First-principles data

[DFT (PBEsol)] Nb1 O8 Ti2 V1 in Immm, #71: volume = 10.6 Å³/atom
[PET-OMat-S (machine-learned potential)] In2 O1 in Pn3̄m, #224: volume = 22.8 Å³/atom
[GLLB-SC] Al1 B7 N8 in Cm, #8, at 1 GPa (remark: doubtful): hole mass (harmonic mean over directions) = 1.176 m_e
[PET-OMat-S (machine-learned potential)] Cu1 Ga1 O2 in Cmc2₁, #36, at 7.5 GPa: volume = 11.3 Å³/atom; vs expt.: Cu1 Ga1 O2 (R-3m) at ambient pressure: volume = 11.32 Å³/atom (diffraction)
[DFT (PBE)] Cu3 Ni1 in R3̄m, #166, -0.5% biaxial strain in the (0001) plane: density of states within about 0.2 eV of the Fermi level = 0.530 states/eV per atom, mean Fermi velocity = 5.336 10⁵ m/s, energy relative to the unstrained cell = 0.895 meV/atom
[MACE-MPA-0 (machine-learned potential)] Mg2 Sc1 Ta1 in Pmm2, #25, +1% biaxial strain in the (001) plane: volume = 20.8 Å³/atom
[DFT (PBE)] fluorite HfH₂ in Fm3̄m, #225: energy of formation = -0.46 eV/atom; vs expt.: HfH2 (I4/mmm): formation enthalpy = -142 kJ/mol (H2 reaction calorimetry at 334 K)
[rev-vdW-DF2] WZrS3Se in P3m1, at 4 GPa: change in volume = -7.569 %
[DFT-LDA] O5 Sn1 W1 in I4mm, #107 (remark: doubtful: it includes the strain energy of another functional's geometry): energy of formation = -1.98 eV/atom
[r2SCAN meta-GGA] Au5 Cu3 Sn8 in C2/m, #12, +1.5% biaxial strain in the (001) plane: lattice constant a = 13.21 Å, lattice constant b = 4.357 Å, lattice constant c = 12.87 Å, density = 10.23 g/cm³, mean distance to the nearest neighbour = 2.702 Å, shortest distance from Cu to its first shell of neighbours = 2.629 Å
[MACE-MPA-0+D3(BJ) (machine-learned potential)] Mo1 S4 W1, 2D sheet, -0.5% biaxial strain in its plane: energy relative to the unstrained cell = 0.922 meV/atom, mean in-plane stress, positive in tension = -1.023 N/m
[DFT-LDA] Ag1 Al1 Br6 Cs2 in Fm3̄m, #225: mean electron mass = 0.20 m_e
[PET-OMat-S (machine-learned potential)] Co6 Mo1 Nb1 in P6̄m2, #187, -2.4% uniaxial strain along [11-20]: energy relative to the unstrained cell = 6.948 meV/atom, uniaxial stress, positive in tension = -8.036 GPa
[r2SCAN meta-GGA] Ag1 Er1 Ni4 in F4̄3m, #216 (remark: doubtful): density of states within about 0.2 eV of the Fermi level = 0.776 states/eV per atom, spin polarisation near the Fermi level = -58.46 %
[DFT (PBEsol)] Mg1 Te2 Zn1 in Pmn2₁, #31: calculated smallest direct gap = 1.657 eV
[MACE-MPA-0 (machine-learned potential)] rutile TiO₂, +1% biaxial strain in the (001) plane, other dimensions held: lowest optical phonon at the zone centre (negative if imaginary) = -140.9 cm⁻¹
[HSE06 hybrid DFT] Mg2Zn2Si4P3N5 in P1, +1% uniaxial strain along [100]: calculated smallest direct gap = 2.853 eV
[DFT (PBE)] Ta3NbCo8 in R3m, +3% biaxial strain in the (0001) plane, other dimensions held: mean distance to the nearest neighbour = 2.527 Å, shortest distance from Nb to its first shell of neighbours = 2.786 Å, longest distance from Nb to its first shell of neighbours = 2.962 Å
[SCAN] Fe2 Pd1 in I4/mmm, #139: net moment = 2.07 μB/atom
[PET-MAD-S 1.6 (machine-learned potential)] O1 Zn1 in P6₄22, #181: volume = 10.6 Å³/atom; vs expt.: O1 Zn1 (P63mc): volume = 11.90 Å³/atom (293 K, diffraction)
[r2SCAN meta-GGA] Ga1 In1 N2 in P3m1, #156, -0.75% biaxial strain in the (0001) plane (remark: without LO-TO splitting): top optical phonon = 669 cm-1
[MACE-MPA-0 (machine-learned potential)] Cu6 W1 Zr1 in Pmm2, #25 (remark: without LO-TO splitting): top optical phonon = 206 cm-1
[PET-OMat-S (machine-learned potential)] Al1 La2 Lu1 O6 in C2/m, #12: volume = 12.9 Å³/atom
[PBE+D3(BJ)] Nb2 S2 Se1 Te1 in R3m, #160, -0.75% biaxial strain in the (0001) plane: lattice constant a = 3.397 Å, lattice constant c = 73.82 Å, density = 6.165 g/cm³, mean distance to the nearest neighbour = 2.532 Å, shortest distance from Se to its first shell of neighbours = 2.607 Å, longest distance from Se to its first shell of neighbours = 2.609 Å